DFT results

- Na2ZnHfO4 (C2/m, no. 12), +1.2% shear strain between [010] and [100]: DFT-PBEsol theoretical smallest direct gap 3.236 eV
- TiGeSiO6 (P2, no. 3), -2% uniaxial strain along [010]: DFT-PBEsol theoretical smallest direct gap 4.375 eV
- c-hafnium(IV) oxide: DFT (LDA) theoretical smallest direct gap 3.614 eV [observed: HfO2 (monoclinic, P21/c): smallest direct gap 5.61 eV (powder, 300 K, diffuse reflectance)]
- ordered WS1.75Se0.25 (P3m1, no. 156), +1.6% biaxial strain in the (0001) plane: DFT (LDA) theoretical smallest direct gap 1.255 eV
- ordered Ge0.5Si0.5O2 (P-42_1m, no. 113), +2% biaxial strain in the (001) plane, other dimensions held: DFT-PBE theoretical smallest direct gap 2.444 eV
- NaMn2InS4 (I-42m, no. 121): r2SCAN+rVV10 theoretical smallest direct gap 2.423 eV
- Sb2S3, sheet: DFT (LDA) theoretical smallest direct gap 1.003 eV
- BiPb2TaO6 (Fm-3m, no. 225): DFT-PBEsol theoretical smallest direct gap 1.012 eV
- ordered Si0.75Ge0.25O2 (Pmmm, no. 47), +1.5% uniaxial strain along [100]: PBE0@PBE theoretical smallest direct gap 6.706 eV
- chalcopyrite silver aluminium diselenide (I-42d, no. 122), -3% biaxial strain in the (100) plane: DFT-PBE theoretical smallest direct gap 1.156 eV [observed: unstrained AgAlSe2 (I-42d): band gap 2.55 eV]
- LaYTa2O8 (P2, no. 3), +2% biaxial strain in the (010) plane: PBE0@PBE theoretical smallest direct gap 6.811 eV
- Ga2AlNP2 (Imm2, no. 44), at 5 GPa: HSE06@PBE theoretical smallest direct gap 1.198 eV
- ordered Cd0.5Zn0.5Se0.5Te0.5 (Pmm2, no. 25), -2.4% biaxial strain in the (100) plane, other dimensions held: B3LYP theoretical smallest direct gap 1.874 eV
- wurtzite beryllium telluride, +1.5% uniaxial strain along [11-20], other dimensions held: DFT (LDA) theoretical smallest direct gap 2.683 eV [observed: unstrained BeTe (F-43m): smallest direct gap 4.2 eV]
- ordered W0.5Mo0.5O3 (Cmm2, no. 35), -3% uniaxial strain along [001]: DFT (r2SCAN) theoretical smallest direct gap 1.843 eV
- CuAu-ordered Al0.5Ga0.5As (P-4m2, no. 115): HSE06@PBE theoretical smallest direct gap 1.554 eV
- HfSiC2 (P3m1, no. 156): PBE0@PBE theoretical smallest direct gap 2.659 eV
- ordered MoS0.25Se1.75 (P3m1, no. 156), -1% biaxial strain in the (0001) plane: HSE06@PBE theoretical smallest direct gap 1.717 eV
- ordered Hf0.5Zr0.5O2 (P2_1, no. 4), -0.8% biaxial strain in the (100) plane: HSE06@PBE theoretical smallest direct gap 5.692 eV
- ordered Sn0.5Si0.5O2 (P2_1/c, no. 14): HSE06@PBE theoretical smallest direct gap 3.851 eV
- MgSiSb2 (Pna2_1, no. 33): DFT (LDA) theoretical smallest direct gap 1.056 eV
- Ba3SrTa2O9 (P-3m1): HSE06@PBE theoretical smallest direct gap 5.390 eV
- SrHfN2 (P4/nmm), at 20 GPa: TPSS theoretical smallest direct gap 1.357 eV
- ordered Sn0.0625Ge0.0625Si0.875 (P-42m, no. 111), +4.5% uniaxial strain along [001]: HSE06@PBE theoretical smallest direct gap 0.699 eV